[HSE06] Sr2Li2STeF2 in P4mm: energy at which optical absorption first reaches 10 per micrometre = 4.616 eV, power reflection coefficient at 589 nm = 12.62 %, refractive index at 589 nm = 2.102, imaginary part of the refractive index at 589 nm = 0.000, refractive index at 193 nm = 2.219, imaginary part of the refractive index at 193 nm = 1.498
[HSE06+D3] C16H12Se2 in P2_1: density ρ = 1.808 g/cm^3, nearest-neighbor distance averaged over all atoms = 1.209 Å, a-axis lattice constant = 9.110 Å, unit-cell parameter b = 6.183 Å, c lattice constant = 11.83 Å, lattice angle β of the conventional cell = 93.69 degrees
[GGA-PBEsol] CoAl2SO8 in Cmmm, +1.6% biaxial strain in the (001) plane, other dimensions held: calculated band gap = 0.00 eV
[r²SCAN] BaOsFeO6 in P-31m: DOS near E_F (about ±0.4 eV) = 0.433 states/eV per atom, spin polarisation of the electronic states near the Fermi level = -31.11 %, maximum local spin moment = 2.390 Bohr magnetons
[LDA] Fe3Al in Fm-3m, -1.2% uniaxial strain along [111]: magnetic moment = 0.78 μ_B/atom [experiment: unstrained Fe3Al (Fm-3m): saturation moment per atom = 1.3 μB]
[MACE-MPA-0+D3(BJ) (machine-learned potential)] Li2CdSiSe4 in Pmn2_1: isotropic shear modulus μ (Hill approximation) = 12.95 GPa, Young's modulus E in the Hill approximation = 34.95 GPa, Voigt-Reuss-Hill Poisson ratio ν_VRH = 0.350, speed of sound (longitudinal, polycrystalline) = 3.656 km s⁻¹, transverse sound velocity v_t of the polycrystalline aggregate = 1.757 km s⁻¹, elastic Debye temperature θ_D = 206.0 K
[GGA-PBEsol] Pd3ZnO6 in Cmmm, -0.5% uniaxial strain along [010]: median energy of optical excitations = 2.353 eV, E(ε) − E(0) = 0.247 meV/atom, axial stress under uniaxial loading (tensile positive) = -1.260 GPa
[RPA@r2SCAN] BaAu2 in P6/mmm: formation energy per atom = -0.73 eV/atom
[MACE-MPA-0 (machine-learned potential)] NbPd9Au2 in I4/mmm: isotropic shear modulus μ (Hill approximation) = 58.73 GPa, Young's modulus E in the Hill approximation = 157.1 GPa, elastic stiffness constant C11 = 252.3 GPa, elastic stiffness constant C12 = 89.26 GPa, elastic stiffness constant C13 = 140.8 GPa, elastic stiffness constant C33 = 205.5 GPa
[HSE06+D3] TeO2 in C2/c, +3% shear strain between [100] and [010] (remark: doubtful: the k-points may have missed a band edge, or a crossing of bands): calculated direct gap E_g,dir = 4.777 eV [experiment: unstrained TeO2 (alpha-TeO2 (paratellurite), P41212): smallest direct gap = 3.79 eV (powder, diffuse reflectance spectroscopy)]
[PET-MAD-S 1.6+D3(BJ) (machine-learned potential)] Cs2UO4 in I4/mmm: average volume per atom = 20.2 Å³ per atom
[HSE06+D3] RuBi4Br2 in I4/m: average volume per atom = 31.8 Å³ per atom
[TASK] SrIr2Si2 in I4/mmm, +3% uniaxial strain along [100]: DOS near E_F (about ±0.2 eV) = 0.223 states/eV per atom
[r2SCAN+D3(BJ)] Sr2CuSb in Fm-3m, on the lattice of Sr2AuSb: calculated band gap = 0.45 eV
[PET-OMat-S (machine-learned potential)] Ni5PdAl2 in I4/mmm: formation energy per atom = -0.43 eV/atom
[HSE06] Mn6Si in R-3m: calculated band gap = 0.00 eV
[PBEsol+DMFT] CrMnSb2O8 in Cmmm, +0.75% shear strain between [010] and [100]: calculated band gap = 1.45 eV
[r²SCAN] ordered Li4Sn0.5Ge0.5O4 in Amm2, +4.5% shear strain between [010] and [001]: energy at which optical absorption first reaches 10 per micrometre = 4.598 eV, power reflection coefficient at 589 nm = 7.724 %, refractive index at 589 nm = 1.770, imaginary part of the refractive index at 589 nm = 0.000, refractive index at 193 nm = 1.903, imaginary part of the refractive index at 193 nm = 0.319
[HSE06] W2Co3PtNi2 in Pmm2, +0.75% uniaxial strain along [001]: DOS near E_F (about ±0.2 eV) = 0.438 states/eV per atom, E(ε) − E(0) = 0.466 meV/atom, axial stress under uniaxial loading (tensile positive) = 1.427 GPa
[r²SCAN] C15H10Se2 in P-1: electron effective mass = 3.48 mₑ
[GGA-PBEsol] ordered In0.6Ga0.4P in I-4m2: formation energy per atom = -0.26 eV/atom
[r²SCAN] ZrGe in Pnma, at 4 GPa: a-axis lattice constant = 7.029 Å, unit-cell parameter b = 3.875 Å, c lattice constant = 5.365 Å, density ρ = 7.449 g/cm^3, nearest-neighbor distance averaged over all atoms = 2.669 Å, shortest Ge nearest-neighbour distance = 2.615 Å
[LDA] Nb3HfO8 in Pmmm (remark: doubtful: it includes the strain energy of another functional's geometry): formation energy per atom = -3.18 eV/atom
[GGA-PBEsol] BeZn5S4Te2 in P3m1: harmonic mean of the directional hole effective masses = 0.284 mₑ
[GGA-PBEsol] BaNiS3 in P6_3/mmc: formation energy per atom = -0.99 eV/atom
[vdW-DF-C09] double perovskite LiLa2TaO6, at 12 GPa: electron effective mass = 1.71 mₑ
[LDA] γ-nitrogen (N): average volume per atom = 16.7 Å³ per atom
[SOGGA] SrCaInN in Cmcm (remark: doubtful: it includes the strain energy of another functional's geometry): formation energy per atom = -0.65 eV/atom
[MACE-MPA-0 (machine-learned potential)] Y3CuO in P4/mbm (remark: without LO-TO splitting): highest phonon wavenumber at q = 0 (without LO–TO splitting) = 333 cm-1
[HSE06] ordered CuIn0.25Ga0.25Al0.5S2 in Amm2, +2% uniaxial strain along [100]: calculated direct gap E_g,dir = 1.860 eV
[r²SCAN] Hf2Zr3N4 in P-3m1, +3% biaxial strain in the (0001) plane: ε_⊥ (normal to the (0001) plane) = -2.214 %
[HSE06] CsTiSe2 in C2/c, -2% biaxial strain in the (100) plane: electron effective mass = 1.73 mₑ